Computed values

When a nanosheet of As₄P₃Br₃ (-2.4% uniaxial strain along the shortest lattice vector) is calculated with GGA-PBE (remark: doubtful), the IP is 5.39 eV. We ran revPBE+D3(BJ) on monoclinic indium germanate (at p = 2.5 GPa) and found that its volume is 13.1 A^3/atom. In the lab, In2Ge2O7 (C2/m) at ambient pressure shows a volume of 12.73 Å³/atom (300 K, diffraction). When HfZrSe₄ (P4/nbm, no. 125) is calculated with GGA-PBE, the volume is 24.1 A^3/atom. We ran GGA-PBE on HZO (HfZrO₄) (I4₁/a, no. 88) and found that its density is 8.112 g cm⁻³, its average nearest-neighbor distance ⟨dNN⟩ is 2.067 angstrom, its lattice parameter a is 5.104 angstrom, its lattice constant c is 10.49 angstrom and its closest interatomic contact involving zirconium is 2.061 angstrom.